Simulation summary

When Te (P3121) (at 0.5 GPa) is calculated with GGA-PBEsol (remark: without LO-TO splitting), the highest-frequency Γ mode without LO–TO splitting is 126 cm^-1. In the lab, Te (P3221) at ambient pressure shows a highest zone-centre phonon of 141 cm⁻¹ (Raman at room temperature).

When InGaPSb (R3m) (+2.4% uniaxial strain along [0001]) is calculated with r²SCAN, the mean transverse normal strain is -0.498 %.

We ran HSE on BaSrCa2Pt (P4/mmm, no. 123) and found that its N(E) within ~0.2 eV of E_F is 0.585 states/eV per atom.

When LiLuRuH6 (F-43m, no. 216) is calculated with PET-OMAD-S (machine-learned potential), the bulk modulus K is 72 GPa.

When caesium dichlorobromide (R-3m, no. 166) is calculated with LDA, the lowest optical-branch frequency at the BZ center (negative for an imaginary mode) is 68.82 cm^-1, the average electronic part of the relative permittivity is 3.809, the direction-averaged n(0) is 1.952 and the linear birefringence (e-ray index minus o-ray index) is 0.627.

We ran r²SCAN on BaZrN2 (P4/nmm) (at 8 GPa) and found that its relative volume change is -6.353 %.

We ran GGA-PBEsol on CaInN (P4/nmm, no. 129) and found that its bulk modulus K is 77 GPa.

When TaPdTe3S (P3m1, no. 156) is calculated with rev-vdW-DF2, the N(E) within ~0.2 eV of E_F is 0.593 states/eV per atom.

We ran r2SCAN+D3(BJ)-ATM on scheelite-type lutetium orthovanadate and found that its lowest optical-branch frequency at the BZ center (negative for an imaginary mode) is 115.2 cm^-1, its average electronic part of the relative permittivity is 4.862, its direction-averaged n(0) is 2.205 and its linear birefringence (e-ray index minus o-ray index) is -0.115.

When Zr2InN MAX phase (+2% biaxial strain parallel to (11-20)) is calculated with r²SCAN, the lattice parameter along the a axis is 3.331 Å, the length of lattice vector c is 15.20 Å, the ρ_calc is 7.194 g/cc, the mean distance to the closest neighbouring atom is 2.500 Å, the minimum distance from Zr to its nearest neighbors is 2.275 Å and the maximum distance from Zr to its first-shell neighbors is 2.314 Å. In the lab, unstrained Zr2InN (MAX phase, P63/mmc) shows a = 3.27, c = 14.83 Å. In the lab, unstrained Zr2InN (hexagonal, P63/mmc) shows a density of 7.53 g/cm³ (X-ray density).

When SrAgSi (P6_3/mmc, no. 194) (at the lattice parameters of SrCuSi) is calculated with PET-OMat-S (machine-learned potential), the lowest optical-branch frequency at the BZ center (negative for an imaginary mode) is 72.03 cm^-1.

We ran r²SCAN on Mg2Y (I4/mmm, no. 139) and found that its ρ_0λ within the basal plane is 12.76 10⁻¹⁶ Ω m² and its c-axis resistivity–mean free path product is 13.68 10⁻¹⁶ Ω m².